DFT results

tetragonal K2TiMoO6 (potassium titanium molybdenum oxide) (No. 123); PBE; near-Fermi-level density of states (DOS, window half-width ≈ 0.2 eV): 0.098 states/eV per atom
Hg2SeTe (P3m1), -1.2% uniaxial strain along [11-20]; PBEsol; average volume per atom: 31.7 Å3/atom
cubic K2SiF6 (Fm-3m), +3% biaxial strain in the (001) plane, other dimensions held; B3LYP; calculated Eg: 9.25 eV; vs experiment: unstrained K2SiF6 (Fm-3m): optical gap 9.6 eV (powder, 7.3 K, exciton peak in synchrotron VUV luminescence excitation spectrum)
W3Al (Pm-3n); PBEsol; lowest zone-centre optic mode frequency (negative when imaginary): 126.2 cm^-1
HfZrO4 (R-3m), at 1.5 GPa; AM05; calculated Eg: 3.38 eV
monoclinic HfTiBr8 (hafnium titanium bromide) (No. 3), in the unit cell of HfTiCl8; PBE+D3(BJ); calculated minimum direct band gap: 1.646 eV
trigonal HfTiS4 (hafnium titanium sulfide) (No. 164); PBE+D3(BJ); elastic constant C44: 15.09 GPa; Poisson's ratio (Voigt–Reuss–Hill average): 0.200
MoTiS3Te (P3m1); revPBE (remark: doubtful); DOS spin polarization near EF: 35.21 %
hexagonal MoSSe (No. 187); HSE06@PBE (remark: doubtful: the step to a band edge, which was taken from another method's bands, may not hold here); calculated minimum direct band gap: 0.796 eV
rhombohedral PbSiC2 (No. 160); PBE0@PBE; calculated minimum direct band gap: 2.279 eV
Cr4MnB2As (I4/mcm); PBE; net spin moment: 0.00 μB/atom
CoPtNi2 (Pmm2); PBEsol; E_f: -0.01 eV/atom
NbSe2, sheet; r2SCAN; near-Fermi-level density of states (DOS, window half-width ≈ 0.2 eV): 0.896 states/eV per atom
cubic NaPbI3 (sodium lead iodide) (No. 221); PET-OMat-S (machine-learned potential); E_f: -0.81 eV/atom
monoclinic MnC2O6 (No. 14), spin-unpolarized; PBE+D3(BJ); energy relative to the FM-initialized state: 1699 meV per Mn atom
rhombohedral In3ScO6 (indium scandium oxide) (No. 155); PBEsol (remark: doubtful: it includes the strain energy of another functional's geometry); configurational energy (R3 ordering taken as zero): -0.650 meV atom⁻¹
rhombohedral MgZnO2 (magnesium zinc oxide) (No. 166), ε_biax = +0.75% in the (0001) plane; PBEsol; electron effective mass m*: 0.26 m0
trigonal Ga3P2As (No. 156); PET-OMat-S (machine-learned potential); average volume per atom: 21.8 Å3/atom
matlockite-type BaFI (No. 129); HSEsol; calculated Eg: 5.00 eV
fluorite CdF2 (Fm-3m); HSE06@PBE; calculated minimum direct band gap: 5.625 eV; vs experiment: smallest direct gap 8.4 eV
trigonal GeZrCSn (No. 156); rev-vdW-DF2; average volume per atom: 20.3 Å3/atom
tetragonal Pb2NbRuO6 (lead niobium ruthenium oxide) (No. 123), ε_biax = -2.25% in the (001) plane; MACE-MPA-0 (machine-learned potential); average volume per atom: 13.2 Å3/atom
rhombohedral MgSnN2 (magnesium tin nitride) (No. 160), ε_biax = +2% in the (11-20) plane; PBEsol; strain perpendicular to the (11-20) plane: -1.170 %
trigonal Ga2PAs (No. 156); LDA; average volume per atom: 21.2 Å3/atom